First-principles data

Crystal  Symmetry  Functional  Volume per atom [Å3/atom]  experimental value
CH7ClCuN2O6  Pnma  r2SCAN+rVV10  10  volume = 10.00 Å³/atom (150 K, diffraction)
Bi<sub>4</sub>Pd<sub>5</sub>  I4/m  r²SCAN  23  -
Sn<sub>4</sub>Pd<sub>4</sub>Ba  I4/m  r²SCAN  24  -
Ca<sub>2</sub>CmO<sub>4</sub>  Pbam  r²SCAN  14  -
VZnBiO<sub>5</sub>  P2<sub>1</sub>/c  r²SCAN  14  -
PuCo<sub>2</sub>Br<sub>8</sub>  C2/m  r2SCAN+U+rVV10  31  -
Cu<sub>2</sub>PbTl<sub>3</sub>F<sub>9</sub>  C2/m  r²SCAN  16  -
NaBa2AcTe4  P2/m  r2SCAN+rVV10  40  -